Simulation summary

When BaCoNi3O8 (space group R-3m, No. 166) is calculated with HSE06 hybrid DFT, the volume is 13.1 Å³/atom. We ran DFT (PBEsol) on Ni3Sb2 (space group Ibam, No. 72) and found that its volume is 15.4 Å³/atom. We ran DFT-LDA on Pb3HgSe4 (space group P4/mmm, No. 123) and found that its volume is 26.4 Å³/atom. We ran HSE06 hybrid DFT on AgAlSeSO8 (space group C2/m, No. 12) (C2/m order with 0% unlike pairs) and found that its volume is 13.4 Å³/atom. When SO2Cl2 (sulfuryl chloride) (space group Fdd2, No. 43) (at 4 GPa) is calculated with HSE06+D3, the volume is 17.7 Å³/atom. We ran DFT (PBEsol) on Au5In (space group P-62m) and found that its volume is 17.7 Å³/atom. We ran HSE06 hybrid DFT on Nb3TiSi2Sn2 (space group P3m1) and found that its volume is 18.7 Å³/atom. We ran PET-OMAD-S (machine-learned potential) on WNb (space group R-3m, No. 166) and found that its volume is 17.0 Å³/atom. Experiment gives AgAlS2 (P3m1) a volume of 18.14 Å³/atom (diffraction). When AgAlS2 (space group P3m1) is calculated with OFR2, the volume is 18.0 Å³/atom. When Ti2NbSnS8 (space group P2/m, No. 10) is calculated with BEEF-vdW, the volume is 22.3 Å³/atom. We ran DFT (PBEsol) on IrRu5 (space group Cmmm, No. 65) (at 3 GPa) and found that its volume is 13.3 Å³/atom. When Y4SeTe5 (space group C2/m) (-1.2% biaxial strain in the (010) plane) is calculated with HSE06 hybrid DFT, the volume is 33.3 Å³/atom. In experiments on Mg4Ta2O9 (P-3c1), the volume is 10.82 Å³/atom (diffraction). When Mg4Ta2O9 (space group P3c1, No. 158) is calculated with DFT (PBEsol), the volume is 10.8 Å³/atom. When Pt7In3 (space group C2/m, No. 12) is calculated with r2SCAN meta-GGA, the volume is 16.6 Å³/atom. When unstrained WO3 (P21/c) is measured, the volume is 13.22 Å³/atom (diffraction). When WO3 (tungsten(VI) oxide) (space group P-42_1m, No. 113) (+1.5% biaxial strain in the (110) plane) is calculated with r2SCAN meta-GGA, the volume is 14.2 Å³/atom. Measurements on unstrained UAl3 (Pm-3m) find a volume of 19.23 Å³/atom (diffraction). When UAl3 (space group Pm-3m) (+0.75% uniaxial strain along [001]) is calculated with DFT (PBEsol) (remark: not the ground state), the volume is 18.8 Å³/atom. When Cr6Ni3Pt (space group Amm2, No. 38) (at 8 GPa) is calculated with SG4, the volume is 11.0 Å³/atom. We ran DFT (PBEsol) on NbMo2Pt2Al4 (space group C222, No. 21) (at 4 GPa) and found that its volume is 15.0 Å³/atom. We ran DFT (PBEsol) on ScAl6BSb8 (space group P3m1) and found that its volume is 28.4 Å³/atom. When K2Ag2CuPdS4 (space group Cm, No. 8) is calculated with MACE-MPA-0 (machine-learned potential) (remark: doubtful: the cell's symmetry or starting geometry may have kept it from a lower structure), the volume is 21.3 Å³/atom. We ran DFT (PBEsol) on V4Mo3 (space group I4/mmm, No. 139) and found that its volume is 13.9 Å³/atom. In experiments on unstrained Sr2VO4 (I4/mmm), the volume is 13.22 Å³/atom (diffraction). When α-Sr2VO4 (-1.5% biaxial strain in the (100) plane) is calculated with r2SCAN meta-GGA, the volume is 12.9 Å³/atom. We ran rVV10 on CuAgIrBr6 (space group R3, No. 146) (+2.4% biaxial strain in the (0001) plane) and found that its volume is 26.2 Å³/atom. When Ca2Ni6SnC (space group R-3m, No. 166) (-2.4% biaxial strain in the (0001) plane) is calculated with r2SCAN meta-GGA, the volume is 14.6 Å³/atom. In the lab, TiSe2 (P-3m1) shows a volume of 21.60 Å³/atom (diffraction). We ran rev-vdW-DF2 on TiSe2 (titanium diselenide) (space group R-3m, No. 166) and found that its volume is 22.0 Å³/atom. When AcCd2BiO6 (space group R3, No. 146) (R3 order with 40% unlike pairs) is calculated with r2SCAN meta-GGA, the volume is 15.0 Å³/atom. As measured, S (Fddd) at ambient pressure has a volume of 25.52 Å³/atom (diffraction). We ran rVV10 on S (sulfur) (space group I4/mmm, No. 139) (at 3 GPa) and found that its volume is 20.9 Å³/atom. In experiments on unstrained Li2RhGa (F-43m), the volume is 13.72 Å³/atom (diffraction). When Li2RhGa (space group F-43m) (+2.4% biaxial strain in the (001) plane) is calculated with MACE-MPA-0 (machine-learned potential), the volume is 13.8 Å³/atom. When Sc2ZnAl (space group P4/mmm, No. 123) is calculated with GAM, the volume is 19.0 Å³/atom. When LiGeN (space group Pnma) is calculated with DFT (PBEsol), the volume is 24.8 Å³/atom. When Fe4Pt3Ni (space group Pmmm, No. 47) is calculated with MACE-MPA-0 (machine-learned potential), the volume is 13.5 Å³/atom. When As3Se3O (space group P6_3/m, No. 176) is calculated with r2SCAN meta-GGA, the volume is 22.3 Å³/atom.